Computed values

When ScB3N4 (Imm2) is calculated with r²SCAN (remark: doubtful: it includes the strain energy of another functional's geometry), the enthalpy of formation is -0.57 eV atom⁻¹.

We ran HSE06@PBE on trigonal selenium (P3121) (under biaxial strain of +1.2% in the (0001) plane) and found that its calculated band-gap energy is 1.10 eV. In the lab, unstrained Se (grey (trigonal), P3121) shows a band gap of 1.8 eV.

When orthorhombic magnesium metasilicate (Imm2) (input structure: Imm2) is calculated with rigid-ion Morse (force field), the minimum optical phonon frequency ω_min at the Γ point (imaginary modes negative) is -107.9 cm-1.

We ran GGA-PBE on AlH3 (R-3c) (+1% uniaxial strain along [0001]) and found that its mean atomic volume is 8.6 Å³/atom. In experiments on unstrained AlH3 (Pnnm), the volume is 9.52 Å³/atom (293 K, diffraction).

We ran GGA-PBE on δ-molybdenum mononitride (P63mc) (under biaxial strain of +1% in the (0001) plane) and found that its strain energy E_s is 3.422 meV per atom and its average in-plane normal stress (+ tensile, − compressive) is 5.644 GPa.

When monoclinic VHf3S8 (P2/m) (ε_[010] = -2%, uniaxial) is calculated with PBE+D3(BJ), the D(E) averaged from about 0.4 eV below to about 0.4 eV above E_F is 0.282 states/eV per atom, the degree of spin polarisation around E_F is 72.81 %, the maximum atom-resolved spin moment is 1.040 Bohr magnetons, the strain energy E_s is 3.695 meV per atom and the uniaxial tensile stress (negative in compression) is -2.890 GPa.

We ran DFT-LDA on Y3ScCu4 (Im-3m) and found that its D(E) averaged from about 0.2 eV below to about 0.2 eV above E_F is 0.619 states/eV per atom.

We ran GGA-PBEsol on rhombohedral Li2Na2OTe (R-3m) and found that its electron effective mass m* is 0.25 mₑ.